DFT results

Y2ZrAs3 (I4/mmm) by HISS => cell volume per atom 22.7 A^3/atom
tetragonal SrC2 by MACE-MPA-0+D3(BJ) (machine-learned potential) => cell volume per atom 18.5 A^3/atom [experimental value: volume 19.09 Å³/atom (diffraction)]
Sr2Ca2Ru4SiGe3 (I4mm), +2.4% biaxial strain parallel to (001) by hybrid DFT (HSE06) => cell volume per atom 22.3 A^3/atom
YTiC (yttrium titanium carbide) (P4/nmm) by TM => cell volume per atom 17.4 A^3/atom
Al2NP (R3m) by vdW-DF2 => cell volume per atom 15.9 A^3/atom
Ba2Sr2SSe3 (Pmmm) by WC => cell volume per atom 32.0 A^3/atom
Sn2GeSi (P-4m2) by SOGGA => cell volume per atom 27.4 A^3/atom
InAl2NP2 (Imm2) by PET-OMat-S (machine-learned potential) => cell volume per atom 18.7 A^3/atom
Fe2Ni3Ag intermetallic (P4/mmm) by MS1 => cell volume per atom 12.0 A^3/atom
Li3Sc3Ag3Al2Ga (Imm2), +1% biaxial strain in the (001) plane by DFT (PBEsol) => cell volume per atom 16.5 A^3/atom
MnBi2O6 (P-31m) by hybrid DFT (HSE06) (remark: not the ground state; doubtful) => cell volume per atom 13.3 A^3/atom
WSi2 (tungsten silicide) (Fmmm) by DFT (r2SCAN) => cell volume per atom 13.4 A^3/atom [experimental value: WSi2 (I4/mmm): volume 13.48 Å³/atom (diffraction)]
LaPd4Zn intermetallic (Cmmm) by DFT (LDA) => cell volume per atom 17.2 A^3/atom
PbGe4SSe4 (R3m) by DFT (PBEsol) => cell volume per atom 22.5 A^3/atom
FeTaTe3 (P21/m) by rVV10 => cell volume per atom 26.4 A^3/atom [experimental value: FeTaTe3 (P21): volume 25.28 Å³/atom (diffraction)]
Ti4As4Te3Se (C2) by DFT (PBEsol) (remark: doubtful: it relaxed to a cell whose proportions differ from the given one's by over 8%) => cell volume per atom 19.0 A^3/atom